B2 PtHf (Pm-3m, No. 221)
functional: r²SCAN
bulk modulus B: 196 GPa

Sr4Sb2O (I4/mmm, No. 139), at the lattice parameters of Sr4As2O
functional: GGA-PBE
softest optical mode frequency at q = 0 (negative if unstable): 70.60 cm⁻¹

Zn2PCl (P3m1, No. 156), (0001) plane strained biaxially by +1.5%
functional: PET-OMAD-S+D3(BJ) (machine-learned potential)
strain energy per atom: 4.404 meV per atom
⟨σ∥⟩ (tension positive): 2.193 GPa

InP (indium(III) phosphide) (R-3m, No. 166)
functional: GGA-PBEsol
calculated Eg (direct): 0.363 eV
measured: InP (zinc blende, F-43m): band gap 1.34 eV (300 K)

Sc2H3Br3 (R32)
functional: PBE+D3(BJ)
calculated electronic band gap: 1.87 eV

PtVSSe3 (P3m1, No. 156), (0001) plane strained biaxially by -3%
functional: PBE+D3(BJ)
lattice strain perpendicular to the (0001) planes: 3.746 %

HgCdSTe (P3m1, No. 156)
functional: PBEsol+D3
ΔHf: -0.29 eV atom⁻¹

NbAs (niobium monoarsenide) (I41md, No. 109), at the lattice parameters of NbP
functional: MACE-MPA-0+D3(BJ) (machine-learned potential)
bulk modulus B: 346 GPa
measured: NbAs (tetragonal, I41md): bulk modulus 179.6 GPa (powder, 300 K, high-pressure XRD)